Simulation summary

Within PBEsol, TaMo$_{5}$N$_{6}$ (space group C2/m) (pressure: 2 GPa) is found to have a density of states N(E) averaged over approximately E$_{F}$ ± 0.4 eV of 0.429 states/eV per atom.
Within PBE, RuWO$_{5}$ (space group I4mm) (under +1.5% shear between [100] and [001]) is found to have a density of states N(E) averaged over approximately E$_{F}$ ± 0.2 eV of 0.718 states/eV per atom and a largest atomic spin magnetic moment of 0.004 Bohr magnetons.
Within PBEsol, Pd$_{3}$Co$_{2}$NiSi$_{3}$ (space group Pm) (fixed Pd$_{3}$Pt$_{2}$NiSi$_{3}$ cell) is found to have a ⟨d$_{NN}$⟩ of 2.362 angstrom and a d$_{avg}$ (Co site to first-shell neighbours) of 2.659 angstrom.
rutile MgF$_{2}$ (ε = +1.6% along [110], all other strain components zero) was studied in PBE, where its calculated direct band gap equals 6.757 eV. In the lab, unstrained MgF2 (P42/mnm) shows a band gap of 12.4 eV (reflectance).
Within PBEsol, a 2D sheet of NbMoTe$_{4}$ is found to have an E$_{vac}$ − E$_{F}$ of 4.88 eV.
Co$_{3}$Ni$_{3}$Sn$_{4}$TeS$_{3}$ (space group Cm) (-2.4% [010] uniaxial strain) was studied in PBEsol, where its a equals 9.558 angstrom, its unit-cell edge length b equals 5.235 angstrom, its c equals 9.379 angstrom, its crystallographic density D$_{x}$ equals 7.880 g/cc, its ⟨d$_{NN}$⟩ equals 2.310 angstrom and its shortest Sn–neighbor distance in the first coordination shell equals 2.618 angstrom.
Within PBEsol, YPt2InAs (space group P4/nmm) is found to have a density of states N(E) averaged over approximately E$_{F}$ ± 0.2 eV of 0.602 states/eV per atom.
ZrSiC2 (space group P3m1) (+1.6% biaxial strain in the (0001) plane, other dimensions held) was studied in r²SCAN+D3(BJ)-ATM, where its hole effective mass m$_{h}$* harmonically averaged over directions equals 1.460 m_0.
ZrNbO$_{4}$ (space group P4/mmm) (under +3.38% shear between [110] and [001]) was studied in PBE, where its calculated band gap equals 0.00 eV.
Within r2SCAN, thenardite (Na$_{2}$SO$_{4}$) ((001) biaxial strain, ε = +4.5%) is found to have an average electron effective mass of 0.53 m_0.
Within PET-MAD-S 1.6 (machine-learned potential), HgZnSeTe (space group R3m) is found to have a bulk modulus of 47 GPa.
LaCuSbO (space group P4/nmm) was studied in r2SCAN, where its density of states N(E) averaged over approximately E$_{F}$ ± 0.2 eV equals 0.302 states/eV per atom.
Within AM05, PdFe$_{2}$ (space group Fmmm) is found to have a total magnetic moment per atom of 1.92 μB/atom.
RbO$_{3}$Br (space group R3m) (fixed CsO$_{3}$Br cell) was studied in PET-OMAD-S (machine-learned potential) (remark: without LO-TO splitting), where its highest-frequency Γ mode without LO–TO splitting equals 770 1/cm.
Rb$_{2}$Sr$_{2}$Cl$_{3}$I$_{3}$ (space group Pmmm) was studied in rev-vdW-DF2, where its bulk modulus equals 18 GPa.
Within AM05, Pb$_{2}$SSe (space group P$\bar{4}$m2) is found to have an average electron effective mass of 0.52 m_0.
Within PBE, NaMgF$_{3}$ (space group Pm$\bar{3}$m) (remark: doubtful: it includes the strain energy of another functional's geometry) is found to have an E − E(Pnma) of 42.15 meV atom⁻¹.
HgRuP$_{2}$ (space group R3m) (pressure: 6 GPa) was studied in LAK, where its volume equals 20.5 Å3/atom.
Within PBE, a 2D sheet of MoSeTe (+2.4% in-plane biaxial strain) (remark: doubtful) is found to have an IP of 5.49 eV.
In$_{3}$GaSe$_{3}$S (space group P3m1) ((0001) biaxial strain, ε = -1.6%) was studied in PBE+D3(BJ), where its hole effective mass m$_{h}$* harmonically averaged over directions equals 0.219 m_0, its E$_{strain}$ equals 4.371 meV atom⁻¹ and its direction-averaged in-plane stress σ$_{ip}$ (positive for tension) equals -1.500 GPa.
Within rVV10, ReMoTe$_{4}$ (space group Pm) is found to have a crystallographic density D$_{x}$ of 8.163 g/cc, a ⟨d$_{NN}$⟩ of 2.752 angstrom, an a of 6.391 angstrom, a unit-cell edge length b of 3.548 angstrom, a c of 14.23 angstrom and an average distance from the Re site to its 8 nearest neighbors of 2.821 angstrom.
W$_{4}$S$_{3}$Se$_{5}$ (space group P3m1) ((0001) biaxial strain, ε = -2%) was studied in LDA, where its calculated direct band gap equals 1.257 eV.
CsNaSe (space group P4/nmm) was studied in GW (G0W0 from PBE), where its calculated direct band gap equals 3.319 eV.
Within PBEsol, Sr$_{2}$TiSnO$_{6}$ (space group P4/mmm) (remark: doubtful) is found to have an average electron effective mass of 1.80 m_0.
Within LDA, In2GaN3 (space group Imm2) (remark: doubtful: the gap is so narrow that the bands may be crossed or inverted) is found to have a calculated band gap of 0.08 eV.
SrSnBr$_{4}$ (space group P4/nmm) was studied in rVV10, where its hole effective mass m$_{h}$* harmonically averaged over directions equals 1.038 m_0.
Within HSE06@PBE, a 2D sheet of W$_{2}$MoTe$_{2}$SSe$_{3}$ (+0.75% in-plane biaxial strain) (remark: doubtful) is found to have an electron affinity (EA) of 3.31 eV.
Within r2SCAN, 3C-SiC (space group F$\bar{4}$3m) (remark: doubtful: it includes the strain energy of another functional's geometry) is found to have an energy difference ΔE with respect to the wurtzite phase of -3.75 meV atom⁻¹.
Within LDA, Ba$_{2}$TiSnO$_{6}$ (space group P4/mmm) is found to have a calculated direct band gap of 2.946 eV.
Within r2SCAN, NaMn$_{7}$O$_{7}$F (space group P3m1) (+1.6% [0001] uniaxial strain) (remark: not the ground state) is found to have a largest atomic spin magnetic moment of 4.531 Bohr magnetons.
Within CHGNet 0.3.0 (machine-learned potential), Hf5ZrN6 (space group P-62m) (+2.25% uniaxial strain along [0001]) is found to have an E$_{strain}$ of 4.313 meV atom⁻¹ and a uniaxial tensile stress (negative in compression) of 5.291 GPa.
Within PBEsol, MgHf2Zr (space group Pmm2) is found to have an a of 3.094 angstrom, a unit-cell edge length b of 15.20 angstrom, a c of 5.474 angstrom, a crystallographic density D$_{x}$ of 9.144 g/cc and a ⟨d$_{NN}$⟩ of 3.068 angstrom.